{"formula": "LaOS", "sg": "Cmce, #64", "xc": "HSE06", "theoretical VBM–CBM gap [eV]": 2.5, "experiment": "optical gap = 2.56 eV (the onset of absorption within the sulphur pairs, at an unstated temperature, by diffuse reflectance, on a powder)"}
{"formula": "MgPd2Ag", "sg": "I4/mmm, #139", "xc": "r²SCAN", "shear modulus μ [GPa]": 38, "Young modulus [GPa]": 104}
{"formula": "LuOI", "sg": "Pmmn, #59", "xc": "r2SCAN+rVV10", "density [g/cm3]": 6.95, "signed distance to the hull of all other phases (positive above) [meV/atom]": 58, "E_coh [eV/atom]": 5.86}
{"formula": "Sm2Lu2BiSb", "sg": "I4mm, #107", "xc": "r²SCAN", "density [g/cm3]": 9.40, "signed distance to the hull of all other phases (positive above) [meV/atom]": 51, "D(EF) [per eV per atom]": 0.89}
{"formula": "CsLuO2", "sg": "R-3m, #166", "xc": "r2SCANh", "theoretical min. direct gap [eV]": 3.89, "density [g/cm3]": 8.01, "signed distance to the hull of all other phases (positive above) [meV/atom]": 4, "experiment": "CsLuO2 (phase not stated): density = 7.8 g/cm³"}
{"formula": "Mg5BeN4", "sg": "Pm", "xc": "r²SCAN", "ΔEf [eV/atom]": -0.9}
{"formula": "LiMnRe3O12", "sg": "P1, #1", "xc": "r2SCAN+U", "energy of the lowest non-ferromagnetic order relative to the ferromagnetic state [meV per magnetic atom]": -2}
{"formula": "LaZrSn", "sg": "I4/mmm, #139", "xc": "r²SCAN", "V/N [Å^3/atom]": 29}
{"formula": "BaHfV2O8", "sg": "C2/m, #12", "xc": "r²SCAN", "ΔEf [eV/atom]": -3.1}
{"formula": "Na6PdI6Br2", "sg": "Fm-3m, #225", "xc": "r2SCAN+rVV10", "maximum atomic magnetic moment μ_max [μB]": 1.00, "net magnetization [T]": 0.00, "energy of the lowest non-ferromagnetic order relative to the ferromagnetic state [meV per magnetic atom]": -27}
{"formula": "SmRh3", "sg": "R-3m", "xc": "PBE", "ΔEf [eV/atom]": -0.5}
{"formula": "double perovskite La2MgZrO6", "xc": "r²SCAN", "V/N [Å^3/atom]": 13}
{"formula": "K2MnVCl6", "sg": "R-3, #148", "xc": "r2SCAN+U", "maximum atomic magnetic moment μ_max [μB]": 4.49, "net magnetization [T]": 0.38, "energy of the lowest non-ferromagnetic order relative to the ferromagnetic state [meV per magnetic atom]": 2}
{"formula": "HfFeRh2", "sg": "Fm-3m", "xc": "r²SCAN", "density [g/cm3]": 12.03, "signed distance to the hull of all other phases (positive above) [meV/atom]": 127, "E_coh [eV/atom]": 6.03, "D(EF) [per eV per atom]": 1.03}
{"formula": "Cr3F7", "sg": "Cmcm, #63", "xc": "r2SCAN+U", "theoretical VBM–CBM gap [eV]": 2.3}
{"formula": "Si16Sb8As30Te9", "sg": "P-3, #147", "xc": "r2SCAN+rVV10", "V/N [Å^3/atom]": 27}